Calculated properties

CoAuS2 [R-3m, #166]; GW (G₀W₀@r2SCAN); computed direct gap E_g^dir 1.58 eV; Z(VBM) 0.76; spectral weight of the quasiparticle peak at the CBM 0.71; computed E_gap with SO coupling 0.88 eV; computed lowest direct energy gap with spin–orbit effects 1.58 eV
3R-AgInO2; MS2; computed direct gap E_g^dir 1.24 eV [experimental value: smallest direct gap = 3.0 eV (3-layer polytype, powder, diffuse reflectance)]
LaSiBO5 [P31, #144]; GW (G₀W₀@r2SCAN); computed direct gap E_g^dir 8.34 eV; computed E_gap with SO coupling 8.28 eV; computed lowest direct energy gap with spin–orbit effects 8.28 eV
Ra2AmTaO6 [R-3, #148]; hybrid DFT (HSE06); computed direct gap E_g^dir 3.20 eV
ordered CuIn0.5Ga0.5Se2 [I-42m, #121]; GW (G₀W₀@HSE06); computed direct gap E_g^dir 1.13 eV; computed E_gap with SO coupling 1.09 eV; computed lowest direct energy gap with spin–orbit effects 1.09 eV
Ag2HgGeTeSe3 [Cm]; GW (G₀W₀@HSE06); computed direct gap E_g^dir 0.59 eV
BaCuTeF [P4/nmm, #129], on the r2SCAN structure; G₀W₀@r2SCAN, plus r2SCAN's shift by spin-orbit coupling; computed direct gap E_g^dir 2.06 eV [experimental value: band gap = 2.3 eV (298 K, bulk sample)]
KLaTiO4 [P4/nmm]; GW (G₀W₀@r2SCAN); computed direct gap E_g^dir 4.57 eV; computed E_gap with SO coupling 4.45 eV; computed lowest direct energy gap with spin–orbit effects 4.55 eV [experimental value: band gap = 4.09 eV (powder)]
Cu3TaTeS3 [R3m, #160]; GW (G₀W₀@r2SCAN); computed direct gap E_g^dir 3.17 eV; computed E_gap with SO coupling 2.57 eV; computed lowest direct energy gap with spin–orbit effects 3.15 eV
Ca2CoRuO6 [P-1, #2]; hybrid DFT (HSE06); computed direct gap E_g^dir 2.28 eV
cubic Cs2AgInCl6, on the r2SCAN+rVV10 structure; G₀W₀@HSE06; computed direct gap E_g^dir 3.71 eV
Ba2ZnV2O8 [P21/c], on the r2SCAN structure; G₀W₀@r2SCAN, plus r2SCAN's shift by spin-orbit coupling; computed direct gap E_g^dir 5.73 eV
La2MgGeO6 [R-3, #148]; GW (G₀W₀@r2SCAN); computed direct gap E_g^dir 6.71 eV; computed E_gap with SO coupling 6.58 eV; computed lowest direct energy gap with spin–orbit effects 6.69 eV
AgCu2SbS4 [I-42m, #121]; GW (G₀W₀@HSE06); computed direct gap E_g^dir 0.86 eV
Cs2CrNp2Se6 [C2/m, #12]; r2SCAN+rVV10; computed direct gap E_g^dir 0.47 eV
BaCuSeF [P4/nmm, #129], on the r2SCAN structure; G₀W₀@HSE06; computed direct gap E_g^dir 3.29 eV [experimental value: band gap = 3.0 eV (298 K, bulk sample, undoped)]
RhAs2 [P21/c, #14]; GW (G₀W₀@r2SCAN); computed direct gap E_g^dir 0.67 eV; computed E_gap with SO coupling 0.52 eV; computed lowest direct energy gap with spin–orbit effects 0.67 eV [experimental value: optical gap = 1.15 eV (300 K, direct)]
CoP2O7 [P-1, #2]; r2SCAN+U; computed direct gap E_g^dir 1.44 eV
γ-CuCl, on the r2SCAN structure; G₀W₀@HSE06; computed direct gap E_g^dir 3.44 eV [experimental value: band gap = 3.4 eV (4 K)]
Ba2Cu3VS6 [C2/c, #15]; GW (G₀W₀@r2SCAN); computed direct gap E_g^dir 1.52 eV; computed E_gap with SO coupling 1.42 eV; computed lowest direct energy gap with spin–orbit effects 1.52 eV
Y3CuSiS7 [P63]; GW (G₀W₀@r2SCAN); computed direct gap E_g^dir 3.25 eV; computed E_gap with SO coupling 3.04 eV; computed lowest direct energy gap with spin–orbit effects 3.24 eV
sulvanite Cu3NbSe4 [P-43m], on the r2SCAN structure; G₀W₀@r2SCAN, plus r2SCAN's shift by spin-orbit coupling; computed direct gap E_g^dir 2.74 eV [experimental value: smallest direct gap = 2.45 eV (powder, optical absorption)]
V2MoO8 [C2/m, #12]; GW (G₀W₀@HSE06); computed direct gap E_g^dir 1.66 eV; Z(VBM) 0.71; spectral weight of the quasiparticle peak at the CBM 0.78; computed E_gap with SO coupling 0.73 eV; computed lowest direct energy gap with spin–orbit effects 1.65 eV
K8Br4Cl3 [C2/m, #12]; hybrid DFT (HSE06); computed direct gap E_g^dir 1.01 eV
Mg2NbNi3Sb3 [Cc, #9]; GW (G₀W₀@r2SCAN); computed direct gap E_g^dir 0.64 eV; computed E_gap with SO coupling 0.62 eV; computed lowest direct energy gap with spin–orbit effects 0.64 eV
Na3MnH6 [Fm-3m, #225]; hybrid DFT (HSE06); computed direct gap E_g^dir 2.76 eV
orthorhombic Cu2CdGeS4; GW (G₀W₀@r2SCAN); computed direct gap E_g^dir 1.64 eV; computed E_gap with SO coupling 1.63 eV; computed lowest direct energy gap with spin–orbit effects 1.63 eV [experimental value: band gap = 2.05 eV (orthorhombic), band gap = 2.05 eV (orthorhombic wurtzite-like, quoted from earlier experiment)]
C12H16N4Na [C2/c]; hybrid DFT (HSE06); computed direct gap E_g^dir 1.08 eV
SrCuOsO5 [C2/c]; hybrid DFT (HSE06); computed direct gap E_g^dir 0.85 eV
kukharenkoite-(La) (Ba2La(CO3)3F); GW (G₀W₀@r2SCAN); computed direct gap E_g^dir 8.16 eV; computed E_gap with SO coupling 7.91 eV; computed lowest direct energy gap with spin–orbit effects 8.11 eV
skutterudite IrSb3; GW (G₀W₀@r2SCAN); computed direct gap E_g^dir 0.51 eV; computed E_gap with SO coupling 0.52 eV; computed lowest direct energy gap with spin–orbit effects 0.52 eV
AlVTe2O8 [P21/c, #14], on the r2SCAN+rVV10 structure; G₀W₀@r2SCAN, plus r2SCAN's shift by spin-orbit coupling; computed direct gap E_g^dir 4.48 eV [experimental value: band gap = 2.9 eV (UV-vis diffuse reflectance)]